CClN (Pmmn) (at 3 GPa) was studied in rMGGAC, where its calculated band gap E_g equals 6.1 eV.
As measured, AgAlO2 (Pna21) has a band gap of 2.95 eV (orthorhombic β). Within HSE06, AgAlO2 (Pna21) is found to have a calculated band gap E_g of 2.4 eV.
When SiP (Cmc21) is measured, the band gap is 1.71 eV. silicon phosphide (R3m) was studied in HSE06+D3(BJ), where its calculated band gap E_g equals 0.8 eV.
As measured, unstrained NbIr (phase not stated) has a band gap of 0 eV (a metal, no gap). Within HSE06, NbIr (P4/mmm) (-1.5% uniaxial strain along [100]) is found to have a calculated band gap E_g of 0.0 eV.
When MoS1.5Se0.5 (alloy, P63/mmc) is measured, the optical gap is 1.79 eV (1 layer, photoluminescence). ordered MoS₁.₅Se₀.₅ (P3m1) was studied in TASK, where its calculated band gap E_g equals 0.9 eV.
CaLi₂In (Fm-3m) was studied in optB88-vdW, where its calculated band gap E_g equals 0.0 eV.
yttrium oxybromide (P4/nmm) was studied in GW (G0W0 from r2SCAN), where its calculated band gap E_g equals 6.7 eV.
Within HLE17, Li₂TiN₂ (P-3m1) (lattice fixed to that of Li₂HfN₂) is found to have a calculated band gap E_g of 1.2 eV.
Cd₈S₇O (P3m1) was studied in WC, where its calculated band gap E_g equals 0.7 eV.
Zn₆SeS₅ (P31m) was studied in HSE06, where its calculated band gap E_g equals 3.2 eV.
Within PBEsol, Ti₄Ru₃Cu (Pmmm) is found to have a calculated band gap E_g of 0.0 eV.
Experimentally, BaBrI (Pnma) has a band gap of 5.58 eV (measured exciton peak). Within HSE06, BaBrI (P4/nmm) is found to have a calculated band gap E_g of 4.5 eV.
Within vdW-DF-cx, WTa2VC3 (R3m) is found to have a calculated band gap E_g of 0.0 eV.
Within r2SCAN+D4, Mg3ZnSi2 (Pn-3m) is found to have a calculated band gap E_g of 0.0 eV.
Within M06-SX, chalcopyrite zinc tin nitride (under biaxial strain of +1% in the (001) plane) is found to have a calculated band gap E_g of 1.6 eV.
ScCoFeGe₂ (I-4m2) (under biaxial strain of -0.75% in the (001) plane) was studied in HSE06, where its calculated band gap E_g equals 0.0 eV.
Within r2SCAN+D3(BJ), ZrTiVS₆ (Cm) is found to have a calculated band gap E_g of 0.0 eV.
Experimentally, unstrained NiMoO4 (P2/c) has a band gap of 1.7 eV (polycrystal, 295 K, optical reflectance edge). wolframite-type nickel molybdate (P2/c) (under biaxial strain of +1% in the (010) plane) was studied in optB88-vdW (remark: not the ground state), where its calculated band gap E_g equals 0.5 eV.
Experiment gives unstrained BaTiO3 (tetragonal, P4mm) a band gap of 3.2 eV. Within GW (G0W0 from HSE06), rhombohedral BTO (uniaxial strain ∥ [11-20]: +0.5%) is found to have a calculated band gap E_g of 4.2 eV.
Within HSE06, RbCsTl2BrCl3 (Pm) is found to have a calculated band gap E_g of 4.2 eV.
Within r2SCAN, BaCaW₂S₈ (I-4) is found to have a calculated band gap E_g of 1.5 eV.
As measured, unstrained BeO (P63mc) has a band gap of 10.6 eV. wurtzite BeO (P63mc) (+1.5% biaxial strain in the (11-20) plane) was studied in HSE06, where its calculated band gap E_g equals 9.2 eV.
yttrium oxytelluride (I4/mmm) (at 2.5 GPa) was studied in DD-RSH-CAM, where its calculated band gap E_g equals 1.9 eV.
Ga₃Al₃TeSe₂S₃ (P31m) (under biaxial strain of +2% in the (0001) plane) was studied in DSH+SOC, where its calculated band gap E_g equals 2.3 eV.